DFT results

When the (010) eta2-AlCu surface (space group C2/m, no. 12) (4.0 Å film) is calculated with DFT (LDA), the computed band gap is 0.00 eV. As measured, bulk AlCu (C2/m) has a band gap of 0 eV (metallic, no gap).

When a sheet of MoSSe (space group Pm) (1 layer) is calculated with DFT (LDA) (remark: doubtful), the electron affinity is 4.55 eV.

We ran DFT-r2SCAN on fluorine at the oxygen position in lithium niobite (LiNbO2) (1 in 16) and found that its substitution energy is 1.94 eV.

When orthorhombic YScInN3 (space group Imm2, no. 44) is calculated with DFT-PBEsol, the formation energy is -1.23 eV/atom.

We ran SevenNet-l3i5 (machine-learned potential) on Sb substituting for Mo (site 2 of 2) in MoAs (space group P63/mmc) (1 in 16) and found that its substitution energy is 1.99 eV.

We ran r2SCAN+rVV10 on orthorhombic NbMo3Se8 (space group Pmm2, no. 25) (remark: doubtful) and found that its density of states within about 0.4 eV of the Fermi level is 0.256 states/eV per atom.

When monoclinic CuF2 (space group P2_1/c, no. 14) is calculated with RPBE, the density of states within about 0.2 eV of the Fermi level is 0.685 states/eV per atom.

When tin at the indium position in rhombohedral InGaN2 (space group R3m, no. 160) (1 in 7) is calculated with PBE+D3(BJ), the computed widest gap near the Fermi level is 0.218 eV and the computed gap between filled and empty levels is 0.000 eV. As measured, In0.5Ga0.5N (alloy, wurtzite, P63mc) has a band gap of 1.75 eV (film, 295 K, optical absorption).

We ran DFT-PBEsol on the (001) tetragonal LiCoAs surface (space group P4/nmm, no. 129) (6.1 Å film) and found that its surface energy is 0.44 J/m2.

We ran DFT-PBEsol on the (001) tetragonal Pd4Se surface (space group P-42_1c, no. 114) (8.5 Å film) and found that its work function is 4.85 eV.

When the (11-20) rhombohedral InGaAsBi surface (space group R3m, no. 160) (6.6 Å film) is calculated with PET-OMat-S (machine-learned potential), the surface energy is 0.37 J/m2.

We ran PBE+D3(BJ) on a freestanding sheet of trigonal NbNBr (space group P3m1, no. 156) (1 layer) (remark: doubtful) and found that its work function is 4.80 eV.

We ran DFT-HSE06 on a neutral indium vacancy in tetragonal Sc2InN3 (space group I4/mmm, no. 139) (30-atom cell) (remark: doubtful: the moment doesn't fit the electron count, so bands are partly filled on this k-mesh) and found that its computed widest gap near the Fermi level is 1.231 eV, its computed gap between filled and empty levels is 0.000 eV, its net spin moment of the cell is 1.748 μB and its largest spin moment on one atom is 0.137 μB.

We ran DFT (LDA) on the (0001) hexagonal ZnAg3 surface (space group P6_3/mmc, no. 194) (9.3 Å film) (remark: doubtful) and found that its density of states within about 0.2 eV of the Fermi level is 0.303 states/eV per atom.

When neutral interstitial hydrogen in trigonal InGa2SbAs2 (space group P3m1, no. 156) (24-atom cell) is calculated with DFT-PBEsol, the largest shift of a host atom is 0.476 Å.

We ran DFT (LDA) on germanium at the carbon position (next to 1 Nb, 4 Ta and 1 Ti) in orthorhombic TiTa2NbC4 (space group Cmmm, no. 65) (6.25% Ge) and found that its density of states within about 0.4 eV of the Fermi level is 0.331 states/eV per atom.

When boron at the silicon position in willemite-II Si3N4 (space group I-43d, no. 220) (1 in 12) is calculated with DFT-r2SCAN, the computed widest gap near the Fermi level is 4.244 eV and the computed gap between filled and empty levels is 0.000 eV. As measured, undoped Si3N4 (amorphous) has a band gap of 4.8 eV (photoelectron spectroscopy).

When trigonal MgSiN2 (space group P3m1, no. 156) is calculated with HSE06@PBE, the computed band gap is 2.99 eV. In the lab, MgSiN2 (wurtzite-type superstructure, orthorhombic, Pna21) shows a band gap of 5.6 eV (powder, X-ray absorption and emission spectroscopy).

We ran HSE06@PBE on the (110) monoclinic LiAsSe2 surface (space group C2/m, no. 12) (21.6 Å film) (remark: doubtful: the cells may differ in a second way, such as a distortion that only some of them made, so their differences needn't come from the stated change) and found that its electron affinity is 4.63 eV.

When arsenic at the tellurium position in hexagonal InTe (space group P6_3/mmc, no. 194) (1 in 16) is calculated with r2SCAN+D3(BJ), the lattice constant a is 4.317 Å, the lattice constant c is 17.64 Å, the mean distance from the doped site to its 3 nearest neighbours is 2.616 Å and the change in volume per atom is -1.932 %.

We ran DFT (LDA) on the (0001) rhombohedral Li3Ga2 surface (space group R-3m, no. 166) (9.2 Å film) (remark: doubtful: it includes the strain energy of another functional's geometry) and found that its surface energy is 2.09 J/m2.

When bismuth at the germanium position (next to 1 S and 2 Se) in monoclinic SnGe3SSe3 (space group Pm, no. 6) (1 in 12) is calculated with DFT-r2SCAN (remark: doubtful: it includes the strain energy of another functional's geometry), the substitution energy is 0.64 eV.

We ran DFT (LDA) on the (001) orthorhombic MoGe2 surface (8.5 Å film) (remark: doubtful: it includes the strain energy of another functional's geometry) and found that its surface energy is 2.59 J/m2.

We ran HSE06@PBE on a neutral germanium vacancy in alpha-quartz GeO2 (27-atom cell) (remark: doubtful) and found that its computed widest gap near the Fermi level is 2.113 eV. Experiment gives undoped GeO2 (hexagonal, quartz type, P3121) a band gap of 6.6 eV.

We ran DFT-PBEsol on the (11-20) wurtzite CuCl surface (7.5 Å film) and found that its ionization energy is 5.35 eV.

We ran DFT (LDA) on the (010) orthorhombic HfZrO4 surface (space group Pmmn, no. 59) (7.1 Å film) and found that its electron affinity is 2.62 eV.

We ran DFT (LDA) on a freestanding sheet of AsP and found that its computed widest gap near the Fermi level is 0.450 eV and its computed gap between filled and empty levels is 0.450 eV.

When Mg2Zn3CdO6 (space group Cm) is calculated with SevenNet-l3i5 (machine-learned potential), the shear modulus (Hill average) is 36.73 GPa, the Young's modulus (Hill average) is 99.72 GPa, the highest zone-centre vibration of the computed cell is 549.8 cm⁻¹ and the energy of mixing from MgZn2O3 and MgCd2O3 in the Cm structure is 7.780 meV/atom.

When a neutral sulfur vacancy (site 2 of 8) in trigonal TaWMo2S8 (space group P3m1, no. 156) (36-atom cell) is calculated with rev-vdW-DF2, the density of states within about 0.4 eV of the Fermi level is 0.223 states/eV per atom.

When the (11-20) trigonal YAlInN3 surface (space group P3m1, no. 156) (9.7 Å film) is calculated with DFT-PBEsol, the mean distance to the nearest neighbour is 2.054 Å, the distance between the film's outermost nuclei is 8.701 Å and the shortest distance between two atoms is 1.872 Å.

We ran rVV10 on rhombohedral Al2CS (space group R3m, no. 160) and found that its computed widest gap near the Fermi level is 0.996 eV and its computed gap between filled and empty levels is 0.996 eV.

When cubic Ag4SO (space group P-43m, no. 215) is calculated with DFT-PBEsol, the volume is 20.8 Å³/atom.